We ran HSE06 on neodymium on the lanthanum site in cubic La2BaO4 (Fd-3m) (site fraction 1/8) (remark: doubtful) and found that its calculated largest gap near E_F is 4.433 eV.
We ran evGW@r2SCAN on hexagonal AlIn3O6 (P-6m2) and found that its calculated largest gap near E_F is 3.188 eV and its calculated occupied-unoccupied gap is 3.188 eV.
In the lab, MgSe (zincblende, F-43m) shows a band gap of 4.0 eV. When rhombohedral magnesium selenide (MgSe) (R3m) is calculated with HSE06, the calculated largest gap near E_F is 3.633 eV and the calculated occupied-unoccupied gap is 3.633 eV.
When ScMnAlS4 (Imma) is calculated with SCAN+rVV10, the calculated largest gap near E_F is 0.354 eV and the calculated occupied-unoccupied gap is 0.354 eV.
As measured, Cu3PSe4 (Pmn21) has an optical gap of 1.4 eV (at room temperature, by diffuse reflectance, on a powder). We ran HSE06 on molybdenum on the phosphorus site in tetragonal copper selenophosphate (Cu3PSe4) (I-42m) (site fraction 1/5) and found that its calculated largest gap near E_F is 0.742 eV, its calculated occupied-unoccupied gap is 0.742 eV, its total magnetization of the cell is 1 μB and its highest spin magnetic moment among all atomic sites is 1.015 μB.
We ran mBEEF on ScGa5Al2N8 (Cm) and found that its calculated largest gap near E_F is 2.866 eV and its calculated occupied-unoccupied gap is 2.866 eV.
We ran HSE06 on rhombohedral GaScY6N8 (R-3m) and found that its calculated largest gap near E_F is 1.249 eV and its calculated occupied-unoccupied gap is 1.249 eV.
We ran HISS on a neutral arsenic vacancy in monoclinic AsNbO4 (P2_1) (24-atom host supercell) (remark: doubtful) and found that its calculated largest gap near E_F is 2.512 eV.
We ran r2SCAN on CaH4SeO6 (C2/c) and found that its calculated largest gap near E_F is 4.828 eV and its calculated occupied-unoccupied gap is 4.828 eV.
We ran DSH on fluorine on the oxygen site in rhombohedral LaNa2O6I (R-3) (site fraction 1/18) and found that its calculated largest gap near E_F is 3.537 eV, its calculated occupied-unoccupied gap is 3.537 eV, its total magnetization of the cell is 1 μB and its highest spin magnetic moment among all atomic sites is 0.206 μB.
When monoclinic AlWO4 (C2/m) is calculated with WC, the calculated largest gap near E_F is 1.095 eV and the calculated occupied-unoccupied gap is 1.095 eV.
When triclinic MoSrN3 (P1) is calculated with AM05, the calculated largest gap near E_F is 0.661 eV and the calculated occupied-unoccupied gap is 0.661 eV.
We ran DD-RSH-CAM on a neutral phosphorus vacancy in monoclinic AgKRbP (P2_1/m) (32-atom host supercell) (remark: doubtful: the k-mesh, or the interpolation on it, may be too coarse) and found that its calculated largest gap near E_F is 1.082 eV.
We ran HISS on a neutral zinc vacancy (site 2 of 3) in tetragonal Zn7MgO8 (I-42m) (32-atom host supercell) and found that its calculated largest gap near E_F is 1.490 eV, its calculated occupied-unoccupied gap is 1.479 eV, its total magnetization of the cell is 2 μB and its highest spin magnetic moment among all atomic sites is 0.468 μB.
When orthorhombic BeGePAs (I2_12_12_1) is calculated with HSE06, the calculated largest gap near E_F is 1.395 eV and the calculated occupied-unoccupied gap is 1.395 eV.
We ran DD-RSH-CAM on titanium on the silicon site (4-fold site) in hexagonal BaSi4O9 (P-6c2) (site fraction 1/8) and found that its calculated largest gap near E_F is 8.558 eV and its calculated occupied-unoccupied gap is 8.558 eV.
We ran DSH on delafossite CuInO2 (R-3m) and found that its calculated largest gap near E_F is 2.252 eV and its calculated occupied-unoccupied gap is 2.252 eV.
When lanthanum on the lutetium site in cubic lutetium stannate (Lu2Sn2O7) (Fd-3m) (site fraction 1/8) is calculated with ωB97X, the calculated largest gap near E_F is 9.549 eV and the calculated occupied-unoccupied gap is 9.549 eV.
When a neutral Ca vacancy in CaCr2HfO6 (R3) (40-atom cell) is calculated with HSE06, the calculated largest gap near E_F is 2.704 eV, the calculated occupied-unoccupied gap is 0.238 eV, the total magnetization of the cell is 2 μB and the highest spin magnetic moment among all atomic sites is 2.603 μB.
We ran DD-RSH-CAM on iron on the sulfur site (site 4 of 8) in monoclinic AsS2 (P2_1) (site fraction 1/16) (remark: doubtful: the cells may be in different spin or electronic states, so their differences needn't come from the stated change) and found that its calculated largest gap near E_F is 0.926 eV, its calculated occupied-unoccupied gap is 0.432 eV and its highest spin magnetic moment among all atomic sites is 3.434 μB.
When monoclinic Al3GaInAs5 (Cm) is calculated with PBEsol, the calculated largest gap near E_F is 1.036 eV and the calculated occupied-unoccupied gap is 1.036 eV.
As measured, Al0.4Ga0.6N (alloy, wurtzite, P63mc) has a band gap of 4.22 eV (film, 295 K, optical transmission). We ran HSEsol on lead on the gallium site (site 1 of 2) in orthorhombic Al2Ga3N5 (Imm2) (site fraction 1/15) and found that its calculated largest gap near E_F is 2.123 eV, its calculated occupied-unoccupied gap is 0.661 eV, its total magnetization of the cell is 1 μB and its highest spin magnetic moment among all atomic sites is 0.194 μB.
When Si substituting for P (site 6 of 6) in InGa2AlP4 (Amm2) (1 in 16) is calculated with PBEsol, the calculated largest gap near E_F is 1.155 eV and the calculated occupied-unoccupied gap is 0.000 eV.
When a neutral selenium-on-tellurium antisite defect in orthorhombic Hg4Se3Te (Pmn2_1) (32-atom host supercell) is calculated with HSE06, the calculated largest gap near E_F is 0.247 eV and the calculated occupied-unoccupied gap is 0.247 eV.